First-principles data

* CsErCdTe3 (Cmcm), Mg_Er center, growth conditions giving the lowest defect formation energy: r²SCAN+rVV10 with HSE06 band edges (remark: further charges may be stable) formation energy in the +1 charge state with the Fermi level at the valence band maximum 0.92 eV, formation energy in the 0 charge state with the Fermi level at the valence band maximum 0.67 eV, formation energy in the -1 charge state with the Fermi level at the valence band maximum 1.03 eV
* YMoO3 (Pnma), neutral V_Y center, Y-rich: r²SCAN+U change in total magnetization 1 Bohr magnetons
* Li3NbO4 (I-43m), Nb_i center: HSE06 PL FWHM (300 K, hole capture, initial charge +4) 0.77 eV
* L10 MnPt: r2SCAN calculated E_g (with SOC) 0.00 eV; vs lab value: band gap = 0 eV (metallic, no gap)
* monoclinic HfO2 (P21/c), F on O's site next to a vacancy of Hf: HSE06 (remark: the host may rearrange around F_O–v_Hf(+2); a lower state of F_O–v_Hf(+2) may be missing; shallow levels aren't counted) highest thermodynamically stable charge state 2 e
* SrCaLaBiO6 (Pc), (010) facet, outermost layer O, subsurface O and SrO: r2SCAN E_surf 1.07 J/m^2
* Ta3GaC2 (P63/mmc), (0001) facet, outermost layer Ta, subsurface C: r2SCAN WF 4.99 eV
* Pd3P2Se6S2 (P-3m1): HSE06 calculated energy band gap of an isolated layer 2.24 eV
* TiCrC2 (P63/mmc), (0001) facet, outermost layer half a layer of Cr, subsurface C: r2SCAN WF 3.88 eV
* ReAl12 (Im-3), (211) facet, outermost layer 2 Al, subsurface Al: r2SCAN WF 4.18 eV
* α-quartz SiO2, Mg_Si–B_Si pair: PBE0 (remark: B_Si–Mg_Si(-3) may not be converged) triple acceptor level (3−/2−) above E_v 5.60 eV
* ZnO, H_i–N_O pair: r2SCAN complex binding energy ((N_O–H_i)[+] formed from N_O[0] + H_i[+], positive if bound) 0.59 eV, complex binding energy ((N_O–H_i)[0] formed from N_O[−] + H_i[+], positive if bound) 1.42 eV